First-principles data

Formula & Symmetry & System & Functional & Result & observed \\
\hline
Zr2Nb2WC5 & R-3m & - & DFT (PBEsol) & D(E) averaged from about 0.2 eV below to about 0.2 eV above EF 0.309 states/eV per atom & - \\
ordered HgSe0.5Te0.5 & No. 156 & - & DFT (PBEsol) & volume 31.7 Å3/atom & - \\
rocksalt NaI & - & -4.5% uniaxial strain along [111] & MACE-MPA-0 (machine-learned potential) & lowest zone-centre optic mode frequency (negative when imaginary) 97.65 1/cm & - \\
Fe3Na4O6 & No. 12 & - & PBE+U & maximum local spin moment 3.670 Bohr magnetons & - \\
W4S5Se3 & P3m1 & -0.5% biaxial strain in the (0001) plane & PBE+D3(BJ) & volume 18.1 Å3/atom & - \\
ordered Ge0.25Si0.75O2 & No. 5 & +2% biaxial strain in the (001) plane & DFT (PBEsol) & volume 15.2 Å3/atom & - \\
β-GaSe & P63/mmc & +1% biaxial strain in the (0001) plane & SevenNet-l3i5+D3(BJ) (machine-learned potential) & volume 24.9 Å3/atom & unstrained GaSe (P63/mmc): volume 24.24 Å³/atom (diffraction) \\
TaSi4C5 & No. 156 & - & GFN1-xTB (tight binding) & volume 11.8 Å3/atom & - \\